[LDA] ZnP2 [Pna21] (remark: doubtful): hole mass (harmonic mean over directions) = 0.389 m_e; vs experimental value: ZnP2 (P21/c): hole mass = 4.27 m_e (along a, exciton reflectivity and transmission spectra)
[r²SCAN+D3(BJ)] In5Ga3Te2Se6 [Cm], two-dimensional structure, layer count 1 (remark: doubtful): ionization energy = 5.97 eV
[PBEsol] AgPd4Sn [R3]: bulk modulus = 171 GPa
[r2SCAN] Ga6AlN7 [Cm], neutral Ga_{N} (site 2 of 7), 28-atom simulation cell (remark: doubtful: the moment doesn't fit the electron count, so bands are partly filled on this k-mesh): net spin moment of the cell = 1.5 μB, largest spin moment on one atom = 0.247 μB
[HSE06] TiCo6P4 [P-6m2], Cl_{P} (6-fold site), 1 of 12 replaced: density of states within about 0.4 eV of the Fermi level = 0.384 states/eV per atom
[LDA] InGaBAs3 [P1]: calculated gap between filled and empty levels = 0.074 eV
[PBEsol+DMFT] BaMnRuP2 [I-4m2], (100) face, t_film = 7.8 Å: largest lasting moment of a d shell in the paramagnet = 3.191 μB, largest instantaneous moment of a d shell = 3.392 μB
[PBEsol] Nb, (111) film, about 11 Å thick: density of states within about 0.2 eV of the Fermi level = 0.865 states/eV per atom
[r2SCAN] Cu5Sn [Cmmm]: lattice constant a = 3.840 Å, lattice constant b = 10.75 Å, lattice constant c = 3.821 Å, density = 9.190 g/cm³, mean distance to the nearest neighbour = 2.560 Å, shortest distance between two atoms = 2.500 Å
[optB88-vdW] MgLaPdSi2 [I-4m2], (100) surface, 10.4 Å film: density of states within about 0.2 eV of the Fermi level = 0.397 states/eV per atom
[PBEsol] RbLi2F3 [Immm], (100) face, t_film = 7.7 Å: surface energy = 0.41 J/m²
[HSE12] BeZnTe2 [Pna21], (010) face, t_film = 16.5 Å: electron affinity = 2.81 eV
[HSE06] SrN6 [Fddd], (010) face, t_film = 5.7 Å: electron affinity = 1.31 eV
[HSE06] GaN, (110) slab, thickness ≈ 8 Å, In substituted for the outermost Ga: work function = 3.97 eV
[PET-OMat-S (machine-learned potential)] fluorite-type CoSi2 [Fm-3m], Cr substituting for Co, 1 in 8: substitution energy = 1.86 eV
[PBEsol] YPt3As [I4mm], Ni_{Pt} (8-fold site), 1 of 15 replaced: substitution energy = 0.22 eV
[LDA] MoFeGa [P-62m] (remark: doubtful: the average over energy may be far from the value at the Fermi level itself, and can even change the other way): density of states within about 0.4 eV of the Fermi level = 0.574 states/eV per atom
[OFR2] Cu3N [Pm-3m], Nb substituting for Cu, 1 in 24 (remark: doubtful: it includes the strain energy of another functional's geometry): substitution energy = 0.92 eV
[r²SCAN+rVV10] Co2PdAl3 [P4/mmm], (110) face, t_film = 7.9 Å: density of states within about 0.2 eV of the Fermi level = 0.323 states/eV per atom, spin polarisation near the Fermi level = -15.07 %, largest spin moment on one atom = 1.172 μB
[HSE06] La6In2Al [P-62m], (10-10) face, t_film = 14.6 Å: density of states within about 0.2 eV of the Fermi level = 1.082 states/eV per atom
[HSE06] Sr3GaO [Pm-3m]: Poisson's ratio (Hill average) = 0.361, longitudinal speed of sound in a polycrystal = 3.719 km/s, transverse speed of sound in a polycrystal = 1.736 km/s, elastic Debye temperature = 193.8 K
[r2SCAN] Ca3LaNi8 [R3m], neutral v_{Ni} (site 1 of 4), 36-atom simulation cell: mean outward shift of the defect site's first shell of neighbours = 0.065 Å, largest shift of a host atom = 0.115 Å
[HSE06] CaNi2Ga2, (100) slab, around 8 Å in thickness: work function = 3.85 eV
[HSE06] Sb2Se2Te [R3m]: calculated widest gap near the Fermi level = 0.623 eV, calculated gap between filled and empty levels = 0.623 eV